## Sb$_2$RuFeO$_6$ [C2/m]
GGA-PBE results
mean distance from the Sb site to its first shell of neighbours: 2.015 Å

## GaS [Fm$\bar{3}$m]
PBEsol+D3(BJ) results
density of states at the Fermi level: 0.424 states/eV per atom
mean Fermi velocity: 8.963 10⁵ m/s

## AuLiS [Fddd], +2% biaxial strain in the (100) plane
LDA results
energy relative to the unstrained cell: 2.549 meV/atom
mean in-plane stress, positive in tension: 1.162 GPa

## ordered Mg$_{0.75}$Zn$_{0.25}$O [Pm$\bar{3}$m]
SevenNet-l3i5 (machine-learned potential) results
energy relative to the P4/mmm structure: -1.49 meV/atom

## InTaO$_2$ [P$\bar{6}$m2]
SevenNet-0 (machine-learned potential) results
elastic constant C44: 2.38 GPa
Poisson's ratio (Hill average): 0.411
longitudinal speed of sound in a polycrystal: 4.025 km/s
transverse speed of sound in a polycrystal: 1.567 km/s
elastic Debye temperature: 213.9 K

## ordered Ga$_{0.5}$Al$_{0.5}$N [R3m], +3% biaxial strain in the (0001) plane, other dimensions held
GGA-PBE results
lowest optical phonon at the zone centre (negative if imaginary): 180.4 cm⁻¹

## Sc$_2$RbCsSe$_4$ [C2/m], -1.5% uniaxial strain along [001]
GGA-PBE results
remark: doubtful
electron effective mass: 0.64 electron masses

## Sn3Si4Ge7 [R3m]
LDA results
remark: doubtful: it includes the strain energy of another functional's geometry
formation energy: 0.1 eV per atom

## YSc2InN4 [P2/m], +3.6% biaxial strain in the (001) plane
GW (G₀W₀@PBE) results
calculated smallest direct gap: 1.464 eV

## HfGeO$_4$ [P$\bar{4}$m2], at 5 GPa
GGA-PBEsol results
volume: 10 Å³ per atom
experiment: HfGeO4 (I41/a) at ambient pressure: volume 10.34 Å³/atom (diffraction)

## MgAgHBr$_2$ [Pmmm]
GGA-PBEsol results
remark: without LO-TO splitting
highest zone-center phonon: 1696 cm⁻¹

## Sn$_2$Mn$_3$V$_3$ [Pm], at 7.5 GPa
AM05 results
density of states within about 0.2 eV of the Fermi level: 0.878 states/eV per atom
spin polarisation near the Fermi level: 3.75 %
largest spin moment on one atom: 1.378 μB

## Ni$_2$Pt$_2$GeSi$_3$ [Pm]
GGA-PBEsol results
density of states within about 0.2 eV of the Fermi level: 0.339 states/eV per atom

## ordered Si$_{0.5}$Ge$_{0.5}$ [R$\bar{3}$m], on the lattice of SiSn
r²SCAN results
mean distance to the nearest neighbour: 2.588 Å
mean distance from the Ge site to its 4 nearest neighbours: 2.616 Å

## ZrSe2 [Fm-3m]
GGA-PBE results
remark: without LO-TO splitting
highest zone-center phonon: 150 cm⁻¹

## Ti$_2$AgYO$_6$ [Pmn2$_1$]
r²SCAN results
remark: doubtful
hole mass (harmonic mean over directions): 6.137 m_e

## Sr2VReS6 [Fm-3m]
r²SCAN results
calculated band gap: 0.0 eV

## Sr$_3$AsCl$_3$ [Pm$\bar{3}$m], on the lattice of Sr3PCl3
HSE03 results
calculated band gap: 2.0 eV

## CoRu$_5$Si$_2$Ge [Amm2]
GGA-PBE results
magnetic moment: 0.2 μB per atom

## zinc-blende ZnS, -2% uniaxial strain along [111]
GGA-PBEsol results
remark: without LO-TO splitting
highest zone-center phonon: 287 cm⁻¹
experiment: unstrained ZnS (F-43m): highest zone-centre phonon 277.5 cm⁻¹ (16 K, Raman scattering)

## Ga$_4$AgAu [Pmn2$_1$]
GGA-PBEsol results
volume: 18 Å³ per atom

## zinc-blende GaBi [F-43m], +0.8% uniaxial strain along [001]
r²SCAN results
volume: 32 Å³ per atom

## ZnMg$_5$O$_6$ [C2/m], -1% biaxial strain in the (001) plane
PBEsol+D3 results
energy relative to the unstrained cell: 2.387 meV/atom
mean in-plane stress, positive in tension: -4.071 GPa

## willemite-II Si3N4 [I-43d], +3% biaxial strain in the (111) plane
r²SCAN results
calculated smallest direct gap: 4.204 eV
experiment: unstrained Si3N4 (cubic spinel, Fd-3m): band gap 4.8 eV (powder, soft X-ray absorption and emission spectroscopy)